First-principles data

Within PBEsol, ScInAl2N4 (I-4) (-2% biaxial strain in the (001) plane) is found to have a cell volume per atom of 12 Å³ per atom.

Pb2BiTaO6 (P4/mmm, No. 123) was studied in MACE-MPA-0 (machine-learned potential), where its cell volume per atom equals 16 Å³ per atom.

Within r²SCAN, hexagonal ZnTe (P6_3mc, No. 186) is found to have a cell volume per atom of 28 Å³ per atom. In the lab, it shows a volume of 27.59 Å³/atom (diffraction).

InAl2Sb3 (P3m1, No. 156) was studied in LDA, where its cell volume per atom equals 23 Å³ per atom.

Within MACE-MPA-0+D3(BJ) (machine-learned potential), La3Sc2N5 (C2/m, No. 12) (pressure: 1.5 GPa) is found to have a cell volume per atom of 15 Å³ per atom.

Cs2MnS2 (Ibam, No. 72) (uniaxially strained by +0.75% along [001]) was studied in PET-OMat-S+D3(BJ) (machine-learned potential), where its cell volume per atom equals 32 Å³ per atom. Measurements on unstrained Cs2MnS2 (Ibam) find a volume of 33.54 Å³/atom (diffraction).

Within PET-OMAD-S (machine-learned potential), Sc7YN8 (Cmmm, No. 65) is found to have a cell volume per atom of 12 Å³ per atom.

Within PBE, Pt2PbSi (Pmc2_1, No. 26) is found to have a cell volume per atom of 21 Å³ per atom.

Within PBEsol, ordered Ba0.5Sr0.5Si2 (I-4m2, No. 119) (-0.75% biaxial strain parallel to (001)) is found to have a cell volume per atom of 23 Å³ per atom.

Within PBE, Li3Zn (Fm-3m, No. 225) is found to have a cell volume per atom of 17 Å³ per atom.

Within PET-OMat-S (machine-learned potential), elpasolite K2NaAlF6 is found to have a cell volume per atom of 14 Å³ per atom. When it is measured, the volume is 13.36 Å³/atom (diffraction).

Within rev-vdW-DF2, Ge3C5 (Cm, No. 8) (pressure: 1.5 GPa) is found to have a cell volume per atom of 12 Å³ per atom.

Mg2PCl (R3m) was studied in MACE-MPA-0 (machine-learned potential), where its cell volume per atom equals 25 Å³ per atom.

Within PBE, Pb5CdTe6 (C2/m, No. 12) (uniaxially strained by +1.5% along [010]) is found to have a cell volume per atom of 34 Å³ per atom.

Within SCAN, δ-TiH2 (Fm-3m) (-2.4% uniaxial strain along [111]) is found to have a cell volume per atom of 7 Å³ per atom. Experiment gives unstrained TiH2 (Fm-3m) a volume of 7.25 Å³/atom (diffraction).

IrNiGe2 (Pmn2_1, No. 31) (-1% biaxial strain parallel to (001)) was studied in PBEsol, where its cell volume per atom equals 14 Å³ per atom.

Within PBE, ScMn6P4 (P-6m2, No. 187) is found to have a cell volume per atom of 12 Å³ per atom.

AlGaO3 (R3c, No. 161) (+2% biaxial strain parallel to (11-20)) was studied in PBEsol, where its cell volume per atom equals 9 Å³ per atom.

Within PBE, NaSnP (P6_3mc, No. 186) is found to have a cell volume per atom of 26 Å³ per atom.

Within optB88-vdW, SnTiO2S (Pmm2, No. 25) (pressure: 5 GPa) is found to have a cell volume per atom of 15 Å³ per atom.

Within SevenNet-l3i5 (machine-learned potential), Li2CaMn3O8 (R-3m, No. 166) is found to have a cell volume per atom of 12 Å³ per atom.

Within LDA, RbCdSb (P4/nmm) (+2.4% biaxial strain in the (001) plane) is found to have a cell volume per atom of 33 Å³ per atom.

Within rigid-ion Morse (force field), MgSiO3 (C2/m, No. 12) is found to have a cell volume per atom of 10 Å³ per atom. As measured, MgSiO3 (Pbca) has a volume of 10.43 Å³/atom (diffraction).

LaBiAl2O6 (R32) (+2% biaxial strain in the (0001) plane) was studied in MACE-MPA-0 (machine-learned potential), where its cell volume per atom equals 12 Å³ per atom.